DFT results

rhombohedral Ti$_2$CN (R-3m) by PW91 → density of states within about 0.2 eV of the Fermi level 0.339 states/eV per atom, mean Fermi velocity 5.866 10⁵ m/s
tetragonal Ba$_3$ZnP$_2$S (P4/mmm) by HSE06@PBE → computed smallest direct gap 1.502 eV
monoclinic Cu$_2$InAlO$_4$ (P2/m), -1.6% isotropic strain within the (001) plane by MACE-MPA-0 (machine-learned potential) → volume 12.0 Å³ per atom
monoclinic GaIn$_4$As$_5$ (Cm) by BLYP → computed band gap 0.00 eV [experiment: In0.8Ga0.2As (alloy, zinc blende, F-43m): band gap = 0.51 eV (film, 300 K, photoluminescence)]
Mg4TiSiO8 (F-43m) by PBE → computed smallest direct gap 4.698 eV
monoclinic Cu$_2$ScAlO$_4$ (P2/m) by SevenNet-0 (machine-learned potential) → volume 11.6 Å³ per atom
rhombohedral Cd$_7$S$_6$Se (R3m) by LDA → volume 24.8 Å³ per atom
Sc2AlAs3 (P-6m2) by PET-OMat-S (machine-learned potential) → volume 20.4 Å³ per atom
CsCl-type AgF, +2% (001) biaxial strain, out-of-plane dimension fixed by PBEsol → energy relative to the unstrained cell 5.311 meV/atom, mean in-plane stress, positive in tension 3.795 GPa
TlCl (Fm-3m) by PBE+SOC → shear modulus (Hill average) 6.91 GPa, Young's modulus (Hill average) 18.44 GPa, elastic constant C11 36.72 GPa, elastic constant C12 9.30 GPa, elastic constant C44 4.21 GPa [experiment: TlCl (Pm-3m): shear modulus = 9.2 GPa, Young's modulus = 25 GPa]
rhombohedral ZnSiN$_2$ (R3m), under an applied pressure of 10 GPa by PBE+D3(BJ) → computed band gap 0.93 eV
Sr2SeSO2 (Cc) by PET-MAD-S 1.6+D3(BJ) (machine-learned potential) → volume 21.2 Å³ per atom
orthorhombic SnSi$_{11}$ (Pmm2), at the lattice parameters of GeSi$_{11}$ by LDA (remark: doubtful: the gap is so narrow that the bands may be crossed or inverted) → computed smallest direct gap 0.148 eV
orthorhombic ZrRuPBr (Pmm2) by PBE → mean Fermi velocity 4.806 10⁵ m/s
In2Se2HI (Pmm2) by LDA → density of states within about 0.2 eV of the Fermi level 0.526 states/eV per atom
cubic Ca$_3$AsCl$_3$ (Pm-3m) by PBEsol → lowest optical phonon at the zone centre (negative if imaginary) 70.53 cm⁻¹, mean electronic relative permittivity 4.710, long-wavelength refractive index (mean over directions) 2.170, birefringence (extraordinary less ordinary index) 0.000
trigonal MgBeO$_2$ (P3m1), +1.5% [1-100] uniaxial strain, lateral dimensions fixed by PBEsol → static permittivity 11.7
bct Sn (I4/mmm), uniaxially strained by -1.2% along [100] by PBEsol → volume 26.2 Å³ per atom [experiment: unstrained Sn (I4/mmm): volume = 29.51 Å³/atom (diffraction)]
Ge2BiAsTe5 (P3m1) by r2SCAN+rVV10 (remark: doubtful: the gap is so narrow that the bands may be inverted) → hole mass (harmonic mean over directions) 0.049 m_e
NiZn (R-3m) by MACE-MPA-0 (machine-learned potential) → energy of formation -0.14 eV per atom
tetragonal ZrCrN$_2$ (P4/mmm) by PET-OMat-S (machine-learned potential) → energy of formation -1.06 eV per atom
tetragonal ZnCdAl (P4mm), uniaxially strained by -2% along [110] by PBEsol → density of states within about 0.2 eV of the Fermi level 0.273 states/eV per atom, mean Fermi velocity 10.42 10⁵ m/s, energy relative to the unstrained cell 2.467 meV/atom, uniaxial stress, positive in tension -2.040 GPa
LiPO3 (R3m) by rev-vdW-DF2 → lowest optical phonon at the zone centre (negative if imaginary) -53.21 cm⁻¹
GaAlSb2 (Cm), +2.25% shear strain between [100] and [010] by rSCAN → density of states within about 0.2 eV of the Fermi level 0.365 states/eV per atom, mean Fermi velocity 9.661 10⁵ m/s
cubic Cs$_2$RbGaF$_6$ (Fm-3m) by HSE06 → computed smallest direct gap 8.033 eV
Ca2InSb (Amm2) by PBE → computed band gap 0.00 eV
Mg₃SSeTe (P3m1, no. 156) by PBEsol → mean electron mass 0.21 electron masses
rhombohedral Mg$_6$ZnS$_7$ (R-3m), uniaxially strained by +2% along [0001] by LDA (VWN) → computed band gap 1.61 eV
CuAu-ordered Ga2AsSb (P-4m2) by HSE06 → computed smallest direct gap 0.246 eV [experiment: GaAs0.5Sb0.5 (alloy, F-43m): band gap = 0.81 eV]
trigonal InAl$_4$GaN$_6$ (P3m1), +1% isotropic strain within the (10-10) plane by LDA → mean electron mass 0.33 electron masses
NaMgF3 (Pm-3m) by PBEsol → bulk modulus 74 GPa [experiment: NaMgF3 (Pnma): bulk modulus = 75.6 GPa (single crystal, Brillouin scattering)]
trigonal VMoN$_2$ (P-3m1) by PBEsol → density of states within about 0.2 eV of the Fermi level 0.465 states/eV per atom